DFT results

We ran PBEsol+D3(BJ) on CIN in Pmmn and found that its directionally averaged hole effective mass (harmonic mean) is 1.186 mₑ.
We ran r2SCAN meta-GGA on Cd2HgZnS4 in Pm and found that its directionally averaged hole effective mass (harmonic mean) is 0.362 mₑ.
When CaPdO3 in P63mc is calculated with r2SCAN meta-GGA, the directionally averaged hole effective mass (harmonic mean) is 2.061 mₑ.
When ordered Cd0.5Zn0.5S in P3m1 (-2% (0001) biaxial strain) is calculated with DFT-LDA, the directionally averaged hole effective mass (harmonic mean) is 0.434 mₑ, the strain-induced change in total energy is 6.406 meV/atom and the average in-plane normal stress (+ tensile, − compressive) is -2.432 GPa.
We ran rMGGAC on wurtzite ZnTe (-1% [11-20] uniaxial strain) and found that its directionally averaged hole effective mass (harmonic mean) is 0.399 mₑ. In experiments on unstrained ZnTe (F-43m), the hole mass is 0.68 m_e.
We ran r2SCAN meta-GGA on CuGaBr4 in I-4 (remark: doubtful) and found that its directionally averaged hole effective mass (harmonic mean) is 2.654 mₑ.
We ran r2SCAN meta-GGA on 2H-WSe2 and found that its directionally averaged hole effective mass (harmonic mean) is 0.842 mₑ. Measurements on WSe2 (monolayer, P63/mmc) find a hole mass of 0.45 m_e (monolayer, temperature dependence of Shubnikov-de Haas oscillation amplitude).
We ran N12 on CdZn3S3Se in Cm and found that its directionally averaged hole effective mass (harmonic mean) is 0.466 mₑ.